Compound & Space group & Functional & Remark & Result & experimental value \\
\hline
Ni2CaP2 & P-3m1, No. 164 & hybrid DFT (HSE06) & - & calculated energy band gap 0.0 eV & - \\
Sr2Pt2Ge & Fdd2 & DFT (r2SCAN) & - & average atomic basin volume of strontium from Bader analysis 19.2 Å³; average atomic basin volume of platinum from Bader analysis 28.4 Å³; average atomic basin volume of germanium from Bader analysis 23.2 Å³ & - \\
SnP2Se3S3 & R3 & r2SCAN+rVV10 shifted to the HSE06 gap & - & no(589 nm) 3.16; refractive index nc at 589 nm 2.82 & - \\
GaIn2Au4Ba & R-3m, No. 166 & DFT (r2SCAN) & - & DOS at EF with SOC 0.33 per eV per atom & - \\
Cs3Br2Cl & Immm, No. 71 & r2SCAN+rVV10 & - & Vzz(Br) 0.44 ×10²¹ V/m²; ηQ(Br) 0.85; Br quadrupolar coupling magnitude 3.25 MHz; highest ν_NQR(Br) 1.81 MHz; Vzz(Cl) 0.44 ×10²¹ V/m²; ηQ(Cl) 0.74 & - \\
Al12Pd6Ba & R-3m, No. 166 & DFT (r2SCAN) & - & spectral width of the hyperbolic regime 0.00 eV; mean imaginary dielectric constant ε₂ due to interband transitions at wavelengths of 800 to 2500 nm 46 & - \\
Ir4RhNi & P4/mmm, No. 123 & DFT (r2SCAN) & - & reflectance at 450 nm 74 %; reflectance at 550 nm 76 %; reflectance at 633 nm 77 %; reflectance at 650 nm 77 % & - \\
Sn3PdSr & I4mm, No. 107 & DFT (r2SCAN) & - & free-carrier plasma energy without interband screening 4.65 eV; minimum Drude plasma frequency over polarization directions 3.87 eV; lowest plasmon energy 12.36 eV; solar absorptance of an opaque sample 39 %; luminous transmittance T_lum for a 10 nm thin film 20 %; spectral width of the hyperbolic regime 0.00 eV & - \\
Ba6Co25S27 & P-1 & DFT (r2SCAN) & - & atomic volume 18 Å3/atom & Ba6Co25S27 (Pm-3m): volume 17.41 Å³/atom (diffraction) \\
Ga5Ca2Ge & Cmcm, No. 63 & DFT (r2SCAN) & - & atomic volume 21 Å3/atom & - \\
HfLa3K3S8 & R-3m, No. 166 & r2SCAN+rVV10 & - & average atomic basin volume of potassium from Bader analysis 21.6 Å³; average atomic basin volume of lanthanum from Bader analysis 21.5 Å³; average atomic basin volume of hafnium from Bader analysis 12.7 Å³; average atomic basin volume of sulfur from Bader analysis 34.7 Å³ & - \\
Co2VGe & Fm-3m & DFT (r2SCAN) & - & plasma energy 3.22 eV; √⟨v_F²⟩ 2.53 ×10⁵ m/s; ρ0λ product 12.8 ×10⁻¹⁶ Ω m²; transport spin polarization 100 % & - \\
PtCoZrMg & F-43m, No. 216 & r2SCAN+SOC & - & magnetocrystalline anisotropy energy per unit volume -2.59 MJ/m³; magnetic anisotropy energy (MAE) -1.1 meV per magnetic atom & - \\
NpSbTe & P4/nmm, No. 129 & r2SCAN+rVV10 & - & resistivity × MFP, worst axis 192 ×10⁻¹⁶ Ω m² & - \\
Al6Ga3Ag & Cmc2_1, No. 36 & DFT (r2SCAN) & - & ε″ (interband, 0.5 eV) 297; ε″ (interband, 0.75 eV) 177; ε″ (interband, 1 eV) 110; ε″ (interband, 1.25 eV) 72; ε″ (interband, 1.5 eV) 48; ε″ (interband, 2 eV) 26 & - \\
ZnRhSrGe2 & I-4m2, No. 119 & DFT (r2SCAN) & - & average atomic basin volume of strontium from Bader analysis 18.1 Å³; average atomic basin volume of rhodium from Bader analysis 21.4 Å³; average atomic basin volume of zinc from Bader analysis 14.9 Å³; average atomic basin volume of germanium from Bader analysis 21.3 Å³ & - \\
Cs3CuCd2Cl9 & P-3m1 & r2SCAN+rVV10 & - & ΔEf -1.7 eV/atom & - \\
erbium oxide fluoride & R-3m, No. 166 & r2SCAN shifted to the HSE06 gap & - & long-wavelength index of refraction 1.77; electronic part of the relative permittivity (εel) 3.12; refractive index at 589 nm 1.78; birefringence Δn at long wavelengths 0.024; birefringence (λ = 589 nm) 0.025; Vd 65 & - \\
Ir3RuLa2As4 & P-4m2, No. 115 & DFT (r2SCAN) & - & average atomic basin volume of lanthanum from Bader analysis 20.2 Å³; average atomic basin volume of ruthenium from Bader analysis 18.2 Å³; average atomic basin volume of iridium from Bader analysis 20.6 Å³; average atomic basin volume of arsenic from Bader analysis 16.4 Å³ & - \\
Sr5Rh2Zn5 & C2/m & DFT (r2SCAN) & metallic, and in good metals electrons carry most of the heat & bulk-to-shear modulus ratio 1.94; vl 3.29 km s⁻¹; transverse sound velocity 1.82 km s⁻¹; mean sound velocity vm 2.03 km s⁻¹; Debye temperature 201 K; lower limit of lattice thermal conductivity 0.43 W/mK & - \\
Li3GdB2O6 & P2_1/c, No. 14 & hybrid DFT (HSE06) & - & calculated energy band gap 6.8 eV & - \\
KNa2AgO2 & Pnnm & DFT (r2SCAN) & - & ΔEf -1.1 eV/atom & - \\
Ni2Ra2FrF9 & R3m, No. 160 & r2SCAN+U & - & net magnetic moment μ 0.0 Bohr magnetons per atom & - \\
GaPdNi & Pnma, No. 62 & DFT (r2SCAN) & - & single-crystal elastic constant C11 193 GPa; single-crystal elastic constant C12 156 GPa; single-crystal elastic constant C13 126 GPa; single-crystal elastic constant C22 250 GPa; single-crystal elastic constant C23 161 GPa; single-crystal elastic constant C33 254 GPa & - \\
KTbSnCl6 & P-31c & r2SCAN+rVV10 & - & electron effective mass 3.30 m0 & - \\
C19H15N3OS & P2_1, No. 4 & r2SCAN+SOC & - & energy separation of the spin-split valence bands 0.00 meV; CB spin splitting 0.00 meV & - \\
Sn2AuPd3La2 & P3m1, No. 156 & DFT (r2SCAN) & - & calculated energy band gap 0.0 eV & - \\
Fe2TlBr8 & C2/m, No. 12 & r2SCAN+U+rVV10 & - & electron effective mass mn* (density of states) 4.4 m0; conduction band effective density of states Nc at 300 K 2.3e+20 cm⁻³; energy distance to the next-lowest conduction band with the same spin orientation 0.70 eV; hole eff. mass 3.1 m0; hole DOS effective mass 4.5 m0; valence band effective density of states Nv at 300 K 2.4e+20 cm⁻³ & - \\
Tl2LiRbSe2 & Pmc2_1, No. 26 & r2SCAN+rVV10 & - & average atomic basin volume of rubidium from Bader analysis 28.3 Å³; average atomic basin volume of lithium from Bader analysis 4.0 Å³; average atomic basin volume of thallium from Bader analysis 32.2 Å³; average atomic basin volume of selenium from Bader analysis 41.2 Å³ & - \\
SnCuAc & P6_3/mmc, No. 194 & DFT (r2SCAN) & - & DOS at EF with SOC 0.20 per eV per atom & - \\
As16Te3 & R-3m & r2SCAN+rVV10 & - & average atomic basin volume of arsenic from Bader analysis 22.1 Å³; average atomic basin volume of tellurium from Bader analysis 30.6 Å³ & - \\
DyYN2 & P4/mmm & r2SCAN shifted to the HSE06 gap & - & no(589 nm) 2.96; refractive index nc at 589 nm 2.95 & - \\